Calculated properties

tetragonal Fe2B (I4/mcm), Co substituting for Fe, 1 in 16 | GGA-PBEsol | density of states within about 0.4 eV of the Fermi energy: 0.870 states/eV per atom | spin polarization near the Fermi level: -8.10 % | total spin moment m_s of the cell: 25.57 μB | maximum site-projected spin moment: 1.805 μB
yttrium gallium nitride (YGa2N3) (P3m1), Mn substituting for Ga (site 2 of 2), 1 in 8 | r²SCAN | substitution energy E_sub: 0.87 eV
HfTiNbN3 (Imm2) | PET-OMat-S (machine-learned potential) | formation energy: -1.52 eV per atom
ferroelectric LiTaO3 (R3c), neutral O vacancy, 40-atom cell, from the pure elements | GGA-PBEsol (remark: doubtful: it includes the strain energy of another functional's geometry) | formation enthalpy: 6.59 eV
gallium aluminum bismuth arsenide (Ga2Al2Bi3As) (Fmm2) | GGA-PBEsol | formation energy: -0.02 eV per atom
Ge4BiSb3Se10 (Pm) | WC (remark: doubtful: it includes the strain energy of another functional's geometry) | enthalpy of mixing ΔH_mix from the Cm end members Ge2Sb2Se5 and Ge2Bi2Se5: 1.341 meV atom⁻¹
α-Ta, (110) surface plane, 7.0 Å film | GGA-PBEsol | average nearest-neighbor distance ⟨d_NN⟩: 2.786 Å | separation of the film's two opposite outermost atomic planes: 4.501 Å | minimum nearest-neighbour distance: 2.786 Å
scandium aluminum nitride (ScAl2N3) (P-3m1), neutral Al-on-Sc antisite, 36-atom cell | r2SCAN0 (remark: doubtful) | computed maximum bandgap in the neighbourhood of the Fermi energy: 4.417 eV
Ti-Mn-Ga compound TiMnGa2 (Pmmm), (110) surface plane, 6.6 Å film | DFT-LDA | density of states within about 0.2 eV of the Fermi energy: 0.854 states/eV per atom | spin polarization near the Fermi level: -11.06 % | maximum site-projected spin moment: 2.874 μB
aluminum gallium fluoride (Al2GaF9) (P-3m1) | GGA-PBEsol | isotropic shear modulus μ (Hill approximation): 70.68 GPa | Young's modulus E in the Hill approximation: 178.9 GPa | ω_max(Γ) of the simulation cell: 744.1 1/cm | Voigt-Reuss-Hill Poisson ratio ν_VRH: 0.266 | v_L (polycrystal): 8.175 km s⁻¹ | polycrystalline transverse sound velocity: 4.620 km s⁻¹
TiWCN (P3m1) | HSE | net magnetization: 0.25 μB/atom
rock-salt LaAs (Fm-3m), Sn substituting for As, 12.5% Sn | RPBE (remark: doubtful) | density of states within about 0.4 eV of the Fermi energy: 0.339 states/eV per atom
iridium palladium germanide (IrPdGe) (P4/nmm) | GGA-PBE | mean atomic volume: 16.0 A^3/atom
KLaTi2O6 (P4/mmm), N substituting for O (site 2 of 3), 4.17% N | DFT-LDA | total spin moment m_s of the cell: 1 μB | maximum site-projected spin moment: 0.364 μB
ScCu2N2Cl (P-6m2), Sr substituting for Sc, 1 in 4 | r²SCAN | lattice constant a: 3.229 Å | c lattice constant: 8.880 Å | doped-site bond distance d_avg, averaged over the 6 nearest neighbours: 2.463 Å | ΔV/V (per-atom volumes): 3.905 %
Ga2TeSe (R3m) | HSE | computed E_g (direct): 0.963 eV [expt.: GaTe0.5Se0.5 (alloy, monoclinic, C2/m): band gap = 1.8 eV (nanostructure, photoluminescence)]
HfTiO4 (P21212), (010) surface, 7.6 Å film | GGA-PBE (remark: doubtful: it includes the strain energy of another functional's geometry) | surface energy σ: 1.23 J/m²
Hf-Au-Zn compound Hf4AuZn (C2/m) | optB88-vdW | density of states within about 0.4 eV of the Fermi energy: 0.587 states/eV per atom
Cu-Ga compound Cu3Ga (P63/mmc), (0001) surface plane, 8.5 Å film | revPBE+D3(BJ) | WF: 4.57 eV
Ga3PAsSb (P3m1), Te substituting for Sb, 1 in 4 | PBE+D3(BJ) (remark: doubtful: it includes the strain energy of another functional's geometry) | substitution energy E_sub: 0.05 eV
sulvanite-type Cu3TaSe4 (P-43m) | rev-vdW-DF2 | hole effective mass (harmonic mean over directions): 0.616 mₑ
Co-Cu compound Co2Cu (I4/mmm) | PET-OMat-S (machine-learned potential) | lowest zone-center optical phonon frequency (negative if imaginary): 163.8 1/cm
Ca3CdO4 (P4/mmm) | SevenNet-l3i5 (machine-learned potential) | formation energy: -2.49 eV per atom
β-FeB (Pnma), (010) surface plane, 7.4 Å film | CHGNet 0.3.0 (machine-learned potential) | surface energy σ: 1.67 J/m²